Calculated properties

Ge2Y2Te5 (P-3m1), (0001) biaxial strain, ε = +1.5% by rVV10 → computed E_g^dir 0.754 eV
ordered Sn0.5Ge0.5O2 (Cmmm), +3% equibiaxial strain in (010), other strain components zero by rigid-ion Morse (force field) (remark: without LO-TO splitting) → ω_max(Γ) 852 cm-1
PdRuCo8 (P2/m), -1% biaxial strain in the (010) plane by PBEsol → longest Pd bond length in the first coordination shell 2.567 Å, lattice strain perpendicular to the (010) planes 0.712 %
MgGeO3 (P4mm) by PBE+D3(BJ) → unit-cell parameter a 3.493 Å, length of lattice vector c 4.672 Å, mass per unit volume 4.222 g/cm3, mean nearest-neighbour (NN) spacing 1.866 Å; vs measured: MgGeO3 (ilmenite, R-3): density 4.97 g/cm³
AlBN2 (P3m1), (0001) biaxial strain, ε = +1.5% by PET-MAD-S 1.6 (machine-learned potential) → volume 8.4 Å^3/atom
Li2NF (P-6m2), at 10 GPa by PBEsol → relative volume variation -11.53 %
HfTiGe2Si2 (F222) by LAK → mean density of states in a window of roughly ±0.2 eV centred on E_F 0.323 states/eV per atom
WS2 (tungsten disulfide), isolated sheet by rev-vdW-DF2 → average in-plane Young's modulus of the sheet 146.7 N/m
Nb2O5 (niobium pentoxide) (Pmmn), cell parameters taken from V2O5 by HSE06 → computed bandgap energy 3.83 eV; vs measured: unstrained Nb2O5 (amorphous): band gap 3.4 eV
ZrTi2N3 (Immm), (010) biaxial strain, ε = +1% by PET-OMat-S (machine-learned potential) → total energy per atom referenced to zero strain 3.234 meV per atom, avg. in-plane stress (+ = tension) 4.795 GPa
KAu4In6 (P-6m2) by LDA → mean density of states in a window of roughly ±0.4 eV centred on E_F 0.338 states/eV per atom
LuYTa2O8 (C2) by SevenNet-l3i5+D3(BJ) (machine-learned potential) → bulk elastic modulus 159 GPa
ordered InP0.75Sb0.25 (Amm2), -1.2% [010] uniaxial strain by PBE → volume 28.7 Å^3/atom
InSe (indium monoselenide), isolated sheet by HSE06@PBE → electron affinity (EA) 4.00 eV
KBe2BO3F2 (R32), +1.6% [11-20] uniaxial strain, lateral dimensions fixed by mBJ → computed E_g^dir 10.07 eV; vs measured: unstrained KBe2BO3F2 (R32): optical gap 8.45 eV (UV absorption edge)
Mg2LaTaO6 (R-3) by MS2 (remark: doubtful) → directionally averaged hole effective mass (harmonic mean) 1.721 m0
MnRuP2 (P2_1/m), (100) biaxial strain, ε = -3% by PBEsol → longest Mn bond length in the first coordination shell 2.304 Å, lattice strain perpendicular to the (100) planes 2.484 %
ZnSiO3 (C2/m) by PBE → mass per unit volume 4.792 g/cm3, mean nearest-neighbour (NN) spacing 1.775 Å, unit-cell parameter a 12.29 Å, lattice constant b 2.851 Å, length of lattice vector c 5.816 Å, β (conventional cell) 105.8 degrees; vs measured: ZnSiO3 (ilmenite, R-3): density 5.253 g/cm³ (X-ray density, powder X-ray diffraction)
RbLuSe2 (R-3m), -3% [0001] uniaxial strain by PBEsol → volume 28.4 Å^3/atom; vs measured: unstrained RbLuSe2 (R-3m): volume 29.06 Å³/atom (153 K, diffraction)
Ga6AlSb7 (Imm2) by r²SCAN → unit-cell parameter a 4.347 Å, lattice constant b 30.40 Å, length of lattice vector c 6.134 Å, mass per unit volume 5.316 g/cm3, mean nearest-neighbour (NN) spacing 2.657 Å, smallest first-neighbour distance of antimony 2.654 Å
Si, sheet by PBEsol → mean nearest-neighbour (NN) spacing 2.242 Å, z_max − z_min of the atomic positions 0.000 Å, unit-cell parameter a 3.883 Å, ⟨d⟩ from the Si site to its 3 NNs 2.242 Å
Co4Al3Fe (P4/mmm) by MACE-MPA-0 (machine-learned potential) → bulk elastic modulus 181 GPa
wurtzite aluminum phosphide (P6_3mc), cell parameters taken from GaP by AM05 → electron effective mass m* 0.32 m0
Ti2HfCN2 (Imm2) by PBEsol → unit-cell parameter a 3.080 Å, lattice constant b 4.332 Å, length of lattice vector c 9.252 Å, mass per unit volume 8.453 g/cm3, mean nearest-neighbour (NN) spacing 2.135 Å
PbTiO3 (lead titanate) (R3m), -1% [0001] uniaxial strain by PBEsol → computed bandgap energy 2.06 eV
SnSeTe, isolated sheet by RPBE (remark: doubtful) → work function Φ 5.14 eV
Li2AuSn (F-43m) by PBEsol → C44 53.31 GPa, Poisson's ratio (Hill) 0.311
FePt2Ni (P4/mmm), +2% uniaxial strain along [001], other dimensions held by revPBE → net magnetization 1.19 μ_B/atom
MnBi (manganese bismuth) (P6_3/mmc) by r²SCAN → net magnetization 1.98 μ_B/atom; vs measured: saturation moment per atom 1.98 μB (low-temperature phase)
MgZn3Se2Te2 (P3m1), +2.4% biaxial strain in the (0001) plane by HSE06 → computed E_g^dir 1.677 eV
Mn3IrP (P-4m2) by PBEsol → mean density of states in a window of roughly ±0.4 eV centred on E_F 0.965 states/eV per atom, maximum site-projected spin moment 2.799 Bohr magnetons
Bi2Sb2S3Se3 (R3m), +1.5% [1-100] uniaxial strain by PBE+D3(BJ) (remark: doubtful: the gap is so narrow that the bands may be inverted) → electron effective mass m* 0.19 m0